| Formula | Space group | System | Functional | Remark | Result | experimental value |
|---|---|---|---|---|---|---|
| hexagonal PtTe | P-6m2, No. 187 | - | PBE+SOC | - | density of states within about 0.2 eV of the Fermi level 0.574 states/eV per atom; mean Fermi velocity 4.753 10⁵ m/s | - |
| rock-salt sodium hydride | - | - | PBEsol | - | bulk modulus 24 GPa | bulk modulus = 19.4 GPa (powder, high-pressure X-ray diffraction) |
| GeSiC2 | P-6m2 | - | LDA | - | electron effective mass 0.36 m_e | - |
| fluorite-type titanium hydride | - | - | LDA | - | density of states within about 0.2 eV of the Fermi level 0.568 states/eV per atom; mean Fermi velocity 1.938 10⁵ m/s | - |
| RuIr | P4/mmm | - | LDA | - | lowest optical phonon at the zone centre (negative if imaginary) 159.4 cm⁻¹ | - |
| tetragonal TiVC2 | P4/mmm, No. 123 | - | PBEsol | - | elastic Debye temperature 982.9 K | - |
| cubic Be5Pt | F-43m, No. 216 | - | PBEsol | - | Poisson's ratio (Hill average) 0.134; longitudinal speed of sound in a polycrystal 7.256 km/s; transverse speed of sound in a polycrystal 4.718 km/s; elastic Debye temperature 748.0 K | - |
| tetragonal Ta2ZrC3 | I4/mmm, No. 139 | - | PBEsol | - | formation energy -0.76 eV/atom | - |
| tetragonal Al2BAs3 | I-4m2, No. 119 | - | HSE06 | - | calculated smallest direct gap 1.606 eV | - |
| hexagonal ScC2 | P6/mmm, No. 191 | - | r2SCAN | - | density of states within about 0.2 eV of the Fermi level 0.326 states/eV per atom; mean Fermi velocity 6.770 10⁵ m/s; Drude plasma energy (mean over directions) 7.286 eV; Drude plasma energy (in the basal plane) 6.962 eV; Drude plasma energy (along c) 7.895 eV; resistivity times mean free path, ρλ (mean over directions) 7.107 10⁻¹⁶ Ω m² | - |
| hexagonal hafnium diboride | - | - | PBE | - | volume 10.0 Å³/atom | volume = 9.90 Å³/atom (diffraction) |
| cubic lithium zinc phosphide (LiZnP) | F-43m, No. 216 | uniaxially strained by -2.25% along [111] | GW (G0W0 from PBE) | - | calculated smallest direct gap 2.364 eV | - |
| zinc-blende AlAs | F-43m | -0.75% biaxial strain in the (001) plane | MACE-MPA-0 (machine-learned potential) | - | energy relative to the unstrained cell 0.814 meV/atom; mean in-plane stress, positive in tension -0.745 GPa | - |
| cubic HfNiGe | F-43m, No. 216 | biaxially strained by -3.6% in the (001) plane, cell otherwise fixed | r2SCAN | doubtful | electron effective mass 0.67 m_e | - |
| clausthalite (lead selenide) | - | uniaxially strained by -3% along [001] | PBE | - | volume 29.2 Å³/atom | unstrained PbSe (Fm-3m): volume = 28.45 Å³/atom (120 K, diffraction) |
| TiAlN2 | I-42d | - | PET-OMAD-S (machine-learned potential) | - | shear modulus (Hill average) 77.14 GPa; Young's modulus (Hill average) 204.4 GPa; elastic constant C11 260.2 GPa; elastic constant C12 164.1 GPa; elastic constant C13 162.3 GPa; elastic constant C33 251.7 GPa | Ti0.5Al0.5N (alloy): Young's modulus = 450 GPa (film, approximate, sputtered coating, residual stress -1.5 GPa) |